Calculated properties

When Zn substituting for Sc (site 1 of 2) in Y3ScO6 (R-3) (1 in 4) is calculated with PBEsol, the theoretical largest spacing between adjacent energy levels near the Fermi level is 4.214 eV and the theoretical occupied-unoccupied gap is 0.000 eV.
When the Ca_Sr defect in double perovskite Sr₂AlTaO₆ (Fm-3m) (1 in 8) is calculated with GW (G0W0@r²SCAN), the theoretical largest spacing between adjacent energy levels near the Fermi level is 5.684 eV and the theoretical occupied-unoccupied gap is 5.684 eV.
We ran PBEsol on tetragonal InGa₂P₃ (P-4m2) and found that its theoretical largest spacing between adjacent energy levels near the Fermi level is 1.151 eV and its theoretical occupied-unoccupied gap is 1.151 eV.
When undoped Ca2MgSi2O7 (P-421m) is measured, the optical gap is 7.0 eV (roughly, between 10 K and room temperature, from the excitation spectra of Eu²⁺). When the Au_Mg defect in åkermanite (Ca₂MgSi₂O₇) (1 in 4) is calculated with HSE06, the theoretical largest spacing between adjacent energy levels near the Fermi level is 3.017 eV, the theoretical occupied-unoccupied gap is 1.950 eV, the total magnetic moment per cell is 1 μ_B and the max. atomic spin moment m_s is 0.411 μ_B.